First-principles data

MoCo₄Al₅ (P4/mmm) by HSE03 => calculated band-gap energy 0.00 eV
CsRb₂BiO₄ (I4̄2m) by r2SCAN meta-GGA => CBM effective mass 0.64 m_e
Zr3PdNi3P4 (Pm) by PET-OMat-S (machine-learned potential) => frequency of the lowest Γ-point optical mode (negative values denote imaginary frequencies) 96.23 cm-1
calcium indium sulfide (I422) by HSE06 hybrid DFT => calculated band-gap energy 3.09 eV [observed: CaIn2S4 (Fd-3m): band gap = 1.98 eV]
Sc3BiO (Pm-3m) by HSE06 hybrid DFT => heat of formation -1.33 eV/atom
BaNi₄O₇ (P6₃/m) by vdW-DF => electronic DOS in a window of about ±0.4 eV centered on the Fermi energy 0.449 states/eV per atom, spin polarisation near the Fermi level -49.23 %, maximum local spin moment 1.403 Bohr magnetons
Rb₂TaNbO₆ (Imm2), on the lattice of K2TaNbO6 by r2SCAN meta-GGA => CBM effective mass 0.47 m_e
MnFe₂PdPt₂ (P4mm), on the lattice of MnFe2PdNi2 by r2SCAN-L => electronic DOS in a window of about ±0.2 eV centered on the Fermi energy 0.570 states/eV per atom, spin polarisation near the Fermi level -34.84 %, maximum local spin moment 3.662 Bohr magnetons
GeSi2 (P-3m1), -1.2% biaxial strain in the (0001) plane by GGA-PBEsol (remark: doubtful: the gap is so narrow that the bands may be crossed or inverted) => calculated band-gap energy 0.03 eV
calcium metagermanate wollastonite, +2.4% biaxial strain in the (001) plane by rigid-ion Morse (force field) => energy relative to the unstrained structure 7.890 meV atom⁻¹, average in-plane stress (tensile positive) 3.545 GPa
MgCu₂SiS₄ (I4̄2m) by GGA-PBEsol => calculated direct gap E_g,dir 1.669 eV [observed: MgCu2SiS4 (Pmn21): band gap = 3.2 eV (powder, UV/Vis/NIR diffuse reflectance)]
Al₅N₃PAs (Imm2), -1% biaxial strain in the (010) plane by PET-OMat-S (machine-learned potential) => energy relative to the unstrained structure 1.474 meV atom⁻¹, average in-plane stress (tensile positive) -1.677 GPa
RbTe (P6̄2m), at 1 GPa by GGA-PBEsol (remark: doubtful: the gap is so narrow that the bands may be inverted) => CBM effective mass 0.19 m_e
CaLiGa3 (I-4m2), on the lattice of CaZnGa3 by PET-MAD-S 1.6 (machine-learned potential) => elastic constant C44 40.64 GPa, Poisson's ratio from the Hill-averaged bulk and shear moduli 0.213, polycrystalline longitudinal sound velocity 4.789 km s⁻¹, transverse acoustic velocity v_T in polycrystalline form 2.892 km s⁻¹, Debye temperature derived from elastic moduli 355.9 K
Ni₂AgCu₂Al₅ (C2/m), +2.4% biaxial strain in the (010) plane by SevenNet-0 (machine-learned potential) => mean atomic volume 14.7 A^3/atom
Sc₄SeTe₂ (R3̄m) by r2SCAN meta-GGA => heat of formation -1.19 eV/atom
magnesium cyanamide (C2/m) by rev-vdW-DF2 => mass density 2.435 g/cm3, nearest-neighbor distance averaged over all atoms 1.475 Å, unit-cell edge length a 5.665 Å, lattice constant b 3.270 Å, unit-cell parameter c 5.101 Å, ∠(a, c) of the conventional cell 111.8 °
CsKAl2Pb2 (P4mm) by HSEsol => calculated band-gap energy 0.00 eV
carbon diselenide (P4₂/mnm), at 3 GPa by rVV10 => mean atomic volume 23.8 A^3/atom
Y₅Se₇ (C2/m), on the lattice of Y5S7 by HSE06 hybrid DFT => calculated band-gap energy 0.00 eV
ZnRhSi2 (P4/nmm) by PBEsol+DMFT => largest lasting magnetic moment of any d shell in the paramagnetic regime 0.040 Bohr magnetons, max. instantaneous d moment 1.114 Bohr magnetons, QP mass enhancement 1.022
Ba3Sr2PbO6 (C2) by r2SCAN meta-GGA (remark: doubtful) => harmonic average of the effective mass of holes over crystal directions 1.128 m_e
VCo3 (I4/mmm) by GGA-PBEsol => magnetic moment per atom 0.48 μ_B/atom
Ta₃PtS₄Te₄ (R3m) by MACE-MPA-0 (machine-learned potential) => B_0 49 GPa
Ba₃GeS₄ (P4/mmm) by GGA-PBEsol => mean atomic volume 29.3 A^3/atom
LiBi₄Nb₃O₁₄ (C2/c) by DFT-LDA => harmonic average of the effective mass of holes over crystal directions 1.265 m_e
Rb₂MnI₄ (I4/mmm) by MACE-MPA-0 (machine-learned potential) (remark: not the ground state) => B_0 15 GPa
BeHgCuTe₃ (Imm2) by GGA-PBEsol => electronic DOS in a window of about ±0.2 eV centered on the Fermi energy 0.365 states/eV per atom
C₄H₁₂Br₆O₄Ta₂ (P1̄), at 1 GPa by HSE12+SOC => calculated band-gap energy 3.86 eV
Zr4Rh4SbAs3 (P-43m), -2.25% uniaxial strain along [001], other dimensions held by r2SCAN meta-GGA (remark: doubtful) => CBM effective mass 0.35 m_e
ZrTaSiSn (P3m1) by GGA-PBEsol => electronic DOS in a window of about ±0.4 eV centered on the Fermi energy 0.494 states/eV per atom
manganese aluminum boride MAB phase by GGA-PBEsol => longest Mn–neighbour distance in the first coordination sphere 2.156 Å